First-principles data

We ran HSE06 on BeB2C2 (space group Pm) and found that its computed smallest direct band-gap energy Eg,dir is 3.18 eV.
We ran r²SCAN+rVV10 on SrCl2·2H2O (space group C2/c) and found that its density is 2.75 g/cm³, its energy above the convex hull of competing phases is -10 meV per atom and its E_coh is 3.90 eV per atom. When it is measured, the density is 2.6715 g/cm³ (298 K).
We ran r²SCAN on Rh2FeGa (space group Fm-3m) and found that its net spin moment is 1.12 Bohr magnetons per atom.
We ran r²SCAN+rVV10 on BaMn2Bi2 (space group I4/mmm) and found that its volume per atom is 29.3 Å³ per atom.
We ran HSE06 on CaO2 (space group Pa-3) and found that its computed smallest direct band-gap energy Eg,dir is 5.73 eV.
We ran PBEsol+DMFT at 600 K, paramagnetic on Ca2FeO4 (space group P31m) (double counting: following, kelvin: 600) and found that its PM-phase electronic gap within DMFT is 1.3 eV, its largest dynamically screened local magnetic moment along a single axis in the paramagnetic phase (DMFT) is 3.9 μB and its highest DMFT-calculated instantaneous local moment along the quantization axis is 3.98 μB.
When Zr2SnC MAX phase is calculated with r²SCAN, the net spin moment is 0.00 Bohr magnetons per atom.
We ran r²SCAN on pyrite-type SiP2 (space group Pa-3) and found that its volume per atom is 15.7 Å³ per atom. Experiment gives it a volume of 15.28 Å³/atom (diffraction).
We ran r²SCAN on LaMn12B6 (space group C2/m) (non-spin-polarized) and found that its volume per atom is 10.0 Å³ per atom.
When RbY2SbO5 (space group Fmmm) is calculated with r²SCAN, the volume per atom is 17.2 Å³ per atom.
We ran HSE06 on Na2Nb4O11 (space group R-3c) and found that its computed smallest direct band-gap energy Eg,dir is 4.41 eV, its density is 4.87 g/cm³ and its energy above the convex hull of competing phases is 11 meV per atom. When Na2Nb4O11 (C2/c) is measured, the band gap is 3.6 eV (powder) and the density is 4.75 g/cm³ (directly measured density).
We ran r²SCAN+rVV10 on FePS3 (space group C2/m) and found that its density is 3.14 g/cm³. Measurements on it find a density of 3.1 g/cm³ (X-ray density, X-ray diffraction).
When SmFeN2 (space group P4/mmm) is calculated with r²SCAN linear response, mean field, the T_N^MFA (linear response) is 800 K.
We ran r²SCAN+rVV10 on GdIBr (space group R3m) and found that its volume per atom is 33.1 Å³ per atom.
When Rb2Pt (space group Fm-3m) is calculated with HSE06, the computed smallest direct band-gap energy Eg,dir is 2.36 eV.
When CuNiF6 (space group P-1) is calculated with r²SCAN, the density is 4.53 g/cm³, the E_coh is 3.52 eV per atom and the D(EF) is 0.257 per eV per atom.